First-principles data

r2SCAN+rVV10 with independent particles and HSE06's gap, where absorption reaches 1 per μm run on matlockite-type BiOI, on the r2SCAN+rVV10 structure (remark: by direct transitions alone, 0.52 eV above the indirect gap) finished: computed optical band gap = 2.86 eV [measured: band gap 1.89 eV]
PET-MAD, harmonic, on a structure that the potential relaxed and DFT didn't run on rock salt PbS (remark: without LO-TO splitting) finished: maximum zone-center phonon frequency (no LO-TO splitting) = 74 1/cm [measured: highest zone-centre phonon 65.04 cm⁻¹ (300 K, zone-centre TO phonon)]
vdW-DF-cx run on cubic YRh₂ in Fd-3m, cubic finished: formation energy per atom = -0.74 eV/atom [measured: formation enthalpy -196 kJ/mol (by direct-synthesis calorimetry)]
RPBE run on La2O2(SO4) in C2/c finished: a-axis lattice constant = 14.644 Å, length of lattice vector b = 4.376 Å, lattice constant c = 8.571 Å, lattice parameter β = 107.20 deg [measured: a = 14.362, b = 4.288, c = 8.391 Å (single crystal, single-crystal diffraction, on the paper's own axes)]
optB88-vdW run on bismuthinite (Bi₂S₃) in Pnma, orthorhombic finished: compression modulus = 35 GPa [measured: bulk modulus 38.9 GPa (powder, pressure-volume equation of state)]
LDA run on Ca2Ta2O7 in C2 (remark: of the electrons alone, at long wavelengths) finished: index of refraction (n) = 2.18, Δn = 0.0116
r2SCAN+D3 run on cubic FeAl₂O₄ in Fd-3m, cubic (remark: D3 may have made this false) finished: spin magnetic moment of Fe = 3.23 Bohr magnetons
r2SCANh run on orthorhombic CsVO₃ in Pbcm, orthorhombic, on the r2SCAN structure finished: computed bandgap energy = 4.37 eV [measured: optical gap 3.37 eV (powder, indirect, Tauc plot)]
PBEsol run on Ba2YCu4O8 in Cmmm finished: C33 = 191 GPa, C44 = 16.7 GPa, C66 = 55.9 GPa
LDA run on YAlO₃ perovskite finished: C33 = 390 GPa, C44 = 145 GPa, C66 = 170 GPa
BLYP run on skutterudite IrSb₃ finished: a-axis lattice constant = 9.585 Å [measured: a = 9.253 Å (skutterudite, 298 K)]
PBE run on CdI2-type TiCl₂ (remark: in its own antiferromagnetic order) finished: magnetic moment = 0.00 μB per atom